Within WC, Li₃Au [Fm3̄m] is found to have a density of states within about 0.2 eV of the Fermi energy of 0.327 states/eV per atom and a mean carrier speed at the Fermi energy of 7.265 10⁵ m/s.
blue gold (AuIn₂) (biaxial ε_∥ = -3%, (001) plane) was studied in PW91, where its density of states within about 0.2 eV of the Fermi energy equals 0.328 states/eV per atom and its mean carrier speed at the Fermi energy equals 11.76 10⁵ m/s.
rock-salt NbC [Fm-3m] (at 7.5 GPa) was studied in DFT-PBE, where its density of states within about 0.2 eV of the Fermi energy equals 0.369 states/eV per atom, its mean carrier speed at the Fermi energy equals 7.984 10⁵ m/s, its direction-averaged ω_p equals 7.450 eV and its ρ_0λ averaged over transport directions equals 7.156 10⁻¹⁶ Ω m².
Within DFT (LDA), SrPd₅ [P6/mmm] is found to have a density of states within about 0.2 eV of the Fermi energy of 0.891 states/eV per atom.
fcc lanthanum metal [Fm3̄m] was studied in DFT-PBEsol (remark: doubtful), where its density of states within about 0.2 eV of the Fermi energy equals 2.032 states/eV per atom and its mean carrier speed at the Fermi energy equals 3.895 10⁵ m/s.
Within WC, WVC₂ [P6̄m2] is found to have a density of states within about 0.2 eV of the Fermi energy of 0.663 states/eV per atom and a mean carrier speed at the Fermi energy of 2.699 10⁵ m/s.
Within DFT-PBE, zirconium monotelluride [P6̄m2] (remark: doubtful) is found to have a density of states within about 0.2 eV of the Fermi energy of 0.162 states/eV per atom.
Ti2CSn MAX phase [P63/mmc] (-1% uniaxial strain along [0001]) was studied in DFT (r2SCAN), where its density of states within about 0.2 eV of the Fermi energy equals 0.427 states/eV per atom, its total energy per atom referenced to zero strain equals 1.185 meV per atom and its uniaxial tensile stress (negative in compression) equals -2.561 GPa.
HfTaCN [P4/mmm] was studied in DFT-PBE, where its density of states within about 0.2 eV of the Fermi energy equals 0.313 states/eV per atom and its mean carrier speed at the Fermi energy equals 9.099 10⁵ m/s.
Nb₃Ag [Pm3̄m] was studied in PW91, where its density of states within about 0.2 eV of the Fermi energy equals 1.271 states/eV per atom and its mean carrier speed at the Fermi energy equals 3.850 10⁵ m/s.
α-titanium (under 12 GPa) was studied in RPBE, where its density of states within about 0.2 eV of the Fermi energy equals 1.013 states/eV per atom, its direction-averaged ω_p equals 4.033 eV, its bare in-plane plasma frequency ω_p,ab equals 3.972 eV, its bare c-axis plasma frequency ω_p,c equals 4.154 eV, its ρ_0λ averaged over transport directions equals 11.19 10⁻¹⁶ Ω m² and its in-plane ρ_0 × λ (⊥ c) equals 12.33 10⁻¹⁶ Ω m². In experiments on Ti (P63/mmc) at ambient pressure, the plasma energy is 2.52 eV (Drude fit by eye to infrared optical constants).
Within DFT (LDA), BaLi5 [P6/mmm] is found to have a density of states within about 0.2 eV of the Fermi energy of 0.841 states/eV per atom, a G_VRH of 4.19 GPa, an E_VRH of 11.39 GPa, an elastic stiffness constant C11 of 20.78 GPa, an elastic stiffness constant C12 of 9.54 GPa and an elastic stiffness constant C13 of 10.50 GPa.
YAu [Pm-3m] (on the lattice of ScAu) was studied in DFT (r2SCAN), where its density of states within about 0.2 eV of the Fermi energy equals 0.543 states/eV per atom and its mean carrier speed at the Fermi energy equals 6.917 10⁵ m/s.
Within DFT-PBEsol, AuCu3-type YIn₃ is found to have a density of states within about 0.2 eV of the Fermi energy of 0.443 states/eV per atom, a mean carrier speed at the Fermi energy of 7.249 10⁵ m/s, a G_VRH of 30.55 GPa, an E_VRH of 78.90 GPa, an elastic stiffness constant C11 of 100.6 GPa and an elastic stiffness constant C12 of 44.08 GPa.
TiTaW₂ [P4/mmm] was studied in DFT (LDA), where its density of states within about 0.2 eV of the Fermi energy equals 1.179 states/eV per atom and its mean carrier speed at the Fermi energy equals 5.100 10⁵ m/s.
In₂NSb [R3m] was studied in DFT-PBE, where its density of states within about 0.2 eV of the Fermi energy equals 0.324 states/eV per atom.
Within DFT (LDA), WC-type hafnium monosulfide [P6̄m2] is found to have a density of states within about 0.2 eV of the Fermi energy of 0.074 states/eV per atom.
Within DFT-PBEsol, In [I4/mmm] is found to have a density of states within about 0.2 eV of the Fermi energy of 0.448 states/eV per atom, a mean carrier speed at the Fermi energy of 15.11 10⁵ m/s, a direction-averaged ω_p of 10.76 eV, a bare in-plane plasma frequency ω_p,ab of 10.95 eV, a bare c-axis plasma frequency ω_p,c of 10.37 eV and a ρ_0λ averaged over transport directions of 6.915 10⁻¹⁶ Ω m². When In (I4/mmm) is measured, the plasma energy is 10.9 eV (unrestricted Drude plus two-Lorentz fit).
HfZrCO [P4/mmm] (in the unit cell of HfZrCN) was studied in DFT-PBE, where its density of states within about 0.2 eV of the Fermi energy equals 0.364 states/eV per atom and its mean carrier speed at the Fermi energy equals 7.434 10⁵ m/s.
TiWCN [P4/mmm] was studied in DFT-PBEsol, where its density of states within about 0.2 eV of the Fermi energy equals 0.453 states/eV per atom, its direction-averaged ω_p equals 8.434 eV, its bare in-plane plasma frequency ω_p,ab equals 8.210 eV, its bare c-axis plasma frequency ω_p,c equals 8.864 eV, its ρ_0λ averaged over transport directions equals 5.540 10⁻¹⁶ Ω m² and its in-plane ρ_0 × λ (⊥ c) equals 5.916 10⁻¹⁶ Ω m².
MgZnSn [F4̄3m] was studied in DFT (LDA), where its density of states within about 0.2 eV of the Fermi energy equals 0.225 states/eV per atom, its mean carrier speed at the Fermi energy equals 9.071 10⁵ m/s, its G_VRH equals 27.67 GPa, its E_VRH equals 72.10 GPa, its elastic stiffness constant C11 equals 92.40 GPa and its elastic stiffness constant C12 equals 45.22 GPa.
TaNbRu₂ [P4/mmm] was studied in DFT (r2SCAN), where its density of states within about 0.2 eV of the Fermi energy equals 0.782 states/eV per atom, its mean carrier speed at the Fermi energy equals 4.345 10⁵ m/s, its direction-averaged ω_p equals 5.772 eV, its bare in-plane plasma frequency ω_p,ab equals 5.876 eV, its bare c-axis plasma frequency ω_p,c equals 5.560 eV and its ρ_0λ averaged over transport directions equals 7.987 10⁻¹⁶ Ω m².
CdI2-type palladium ditelluride (-4.5% [112̄0] uniaxial strain, lateral dimensions fixed) was studied in DFT-PBEsol, where its density of states within about 0.2 eV of the Fermi energy equals 0.461 states/eV per atom, its mean carrier speed at the Fermi energy equals 7.219 10⁵ m/s, its direction-averaged ω_p equals 6.077 eV, its total energy per atom referenced to zero strain equals 19.54 meV per atom and its uniaxial tensile stress (negative in compression) equals -6.106 GPa. In the lab, unstrained PdTe2 (P-3m1) shows a plasma energy of 4.5 eV (in the basal plane, 10 K, infrared reflectivity).
Within DFT-PBEsol, CuAl₃ [I4/mmm] is found to have a density of states within about 0.2 eV of the Fermi energy of 0.340 states/eV per atom, a mean carrier speed at the Fermi energy of 12.63 10⁵ m/s, a direction-averaged ω_p of 10.42 eV, a bare in-plane plasma frequency ω_p,ab of 10.61 eV, a bare c-axis plasma frequency ω_p,c of 10.03 eV and a ρ_0λ averaged over transport directions of 6.192 10⁻¹⁶ Ω m².